{"compound": "At4Au2Zn", "space_group": "I-42m", "method": "PET-MAD-S 1.6 (machine-learned potential)", "average volume per atom [Å3/atom]": 38.5}
{"compound": "SiTaZr", "space_group": "I4/mmm", "method": "DFT (LDA)", "density of states within about 0.2 eV of the Fermi energy [states/eV per atom]": 0.514}
{"compound": "hexagonal gallium(II) telluride", "space_group": "P63/mmc", "system": "Rh_Te, 1 out of 16", "method": "HSE06+D3(BJ)", "remark": "doubtful: it includes the strain energy of another functional's geometry", "substitution energy E_sub [eV]": 2.25}
{"compound": "(001)-oriented STeW surface", "space_group": "F-43m", "system": "film thickness 15.2 Å", "method": "DFT (LDA)", "electron work function [eV]": 4.90}
{"compound": "BaAuNiSn2", "system": "(100) film, about 9 Å thick (on the ordered crystal's own axes), with Ge for the outermost Sn", "method": "HSE12s", "density of states within about 0.2 eV of the Fermi energy [states/eV per atom]": 0.526}
{"compound": "AgBiLa2", "space_group": "P4/mmm", "method": "OFR2", "density of states within about 0.4 eV of the Fermi energy [states/eV per atom]": 0.890}
{"compound": "ordered Cd0.2Hg0.4Zn0.4Te", "space_group": "P1", "system": "Al_Zn (site 2 of 2), 1 out of 6", "method": "DFT-r2SCAN", "cell parameter along the c axis [Å]": 18.60, "mean dopant–neighbour distance over the 4 closest atoms [Å]": 2.700, "atomic volume change ΔΩ/Ω0 [%]": 1.453}
{"compound": "D022 InPd3", "system": "Sb_Pd (site 2 of 2), 1 out of 24", "method": "DFT-r2SCAN", "remark": "doubtful", "substitution energy E_sub [eV]": 0.68}
{"compound": "CsInBr2", "space_group": "C2/c", "method": "DFT-HSE06", "calculated widest gap in the density of states around EF [eV]": 2.998, "calculated highest occupied to lowest unoccupied eigenvalue gap [eV]": 2.998}
{"compound": "Bi3Mn2", "space_group": "R-3c", "method": "DFT-PBEsol", "average volume per atom [Å3/atom]": 23.8}
{"compound": "ZrAg5", "space_group": "P4/mmm", "system": "(110) surface, 8.3 Å film", "method": "DFT-HSE06", "electron work function [eV]": 3.82}
{"compound": "(11-20)-oriented AlCuTi surface", "space_group": "P-6m2", "system": "film thickness 4.2 Å", "method": "PET-OMat-S (machine-learned potential)", "surface energy γ [J m-2]": 1.63}
{"compound": "(11-20)-oriented Co3MoSi5 surface", "space_group": "P3m1", "system": "film thickness 7.5 Å", "method": "HISS", "calculated band gap [eV]": 0.00}
{"compound": "Cr5V3", "space_group": "Cmmm", "system": "Vac_Cr (q = 0) (site 3 of 3), supercell size: 32 atoms", "method": "DFT-HSE06", "density of states within about 0.4 eV of the Fermi energy [states/eV per atom]": 0.647}
{"compound": "InScTe3", "space_group": "Cc", "system": "Y_Sc, 1 out of 6", "method": "DFT-PBEsol", "remark": "doubtful: it includes the strain energy of another functional's geometry", "substitution energy E_sub [eV]": -0.37}
{"compound": "(10-10)-oriented AuCoCuSn3 surface", "space_group": "P-3m1", "system": "film thickness 10.6 Å", "method": "DFT-PBEsol", "electron work function [eV]": 4.35}
{"compound": "Ge2La3PdSn3", "space_group": "P31m", "system": "V_Sn (q = 0), 27-atom supercell, referenced to the pure elements", "method": "DFT-HSE06", "remark": "doubtful: it includes the strain energy of another functional's geometry", "defect formation energy [eV]": 0.81}
{"compound": "Ba5InSi2", "space_group": "I4/mcm", "system": "V_Si (q = 0), supercell size: 32 atoms", "method": "DFT-HSE06", "density of states within about 0.4 eV of the Fermi energy [states/eV per atom]": 0.620}
{"compound": "Se2Ti3", "space_group": "I4/mmm", "system": "two-dimensional structure, 1 layer thick", "method": "HSE06+D3(BJ)", "calculated band gap [eV]": 0.00}
{"compound": "Y2IrNi3Ga4", "space_group": "C222", "system": "Co substituting for Ni (4-fold site), 1 in 9", "method": "DFT-PBEsol", "substitution energy E_sub [eV]": 0.41}
{"compound": "(10-10)-oriented AuPdSb2 surface", "space_group": "P-3m1", "system": "film thickness 14.7 Å", "method": "r2SCAN+SOC", "calculated band gap [eV]": 0.00}
{"compound": "Al4Ir2NiPt", "space_group": "P4mm", "method": "MS-PBEl", "density of states within about 0.2 eV of the Fermi energy [states/eV per atom]": 0.258}
{"compound": "Si5Ge3Sn2", "space_group": "Imm2", "system": "neutral Li interstitial, 30-atom cell, from the pure elements", "method": "DFT-HSE06", "remark": "doubtful: it includes the strain energy of another functional's geometry", "defect formation energy [eV]": 0.35}
{"compound": "AlAu3Sr2Zn4", "space_group": "C222", "system": "Hg_Au (5-fold site), 1 out of 9", "method": "N12", "remark": "doubtful: it includes the strain energy of another functional's geometry", "substitution energy E_sub [eV]": 0.61}
{"compound": "GeNTi2", "space_group": "P63/mmc", "system": "W_Ti, 1 out of 16", "method": "optB86b-vdW", "density of states within about 0.4 eV of the Fermi energy [states/eV per atom]": 0.558}
{"compound": "FeLiO8W2", "space_group": "C2/c", "method": "DD-PBE0", "remark": "not the ground state", "calculated widest gap in the density of states around EF [eV]": 2.923, "calculated highest occupied to lowest unoccupied eigenvalue gap [eV]": 2.923, "maximum local spin moment [μ_B]": 4.073, "measured": "ordered moment 4.2 μB (monoclinic wolframite-type double tungstate, for Fe, 5 K, neutron powder diffraction)"}
{"compound": "AuCaNSr", "space_group": "P21/m", "method": "DFT-HSE06", "calculated highest occupied to lowest unoccupied eigenvalue gap [eV]": 0.019}
{"compound": "InSnBi", "space_group": "P3m1", "system": "(11-20) surface, 8.5 Å film", "method": "r2SCAN+SOC", "remark": "doubtful: it includes the strain energy of another functional's geometry", "surface energy γ [J m-2]": 0.20}
{"compound": "Hf4Zr2CN5", "space_group": "C2/m", "system": "P substituting for N (site 2 of 3), 1 in 15", "method": "DFT-r2SCAN", "density of states within about 0.4 eV of the Fermi energy [states/eV per atom]": 0.282}
{"compound": "ordered In0.75Al0.25P0.625As0.375", "space_group": "P1", "system": "V_As (q = 0) (next to 1 Al and 3 In), 32-atom supercell, referenced to the pure elements", "method": "DFT (LDA)", "remark": "doubtful: it includes the strain energy of another functional's geometry", "defect formation energy [eV]": 3.00}
{"compound": "NiPd4", "system": "film, in (001) orientation,, roughly 9 Å in thickness, a {100} face of the cubic parent, outermost palladium substituted with gold", "method": "SCAN+rVV10", "density of states within about 0.2 eV of the Fermi energy [states/eV per atom]": 0.604, "spin polarization near the Fermi level [%]": -51.36, "maximum local spin moment [μ_B]": 1.084}
{"compound": "NiCu7Zn4", "space_group": "P-1", "system": "neutral Cu vacancy (next to 6 Cu and 6 Zn), 24-atom cell", "method": "DFT-PBEsol", "density of states within about 0.4 eV of the Fermi energy [states/eV per atom]": 0.344}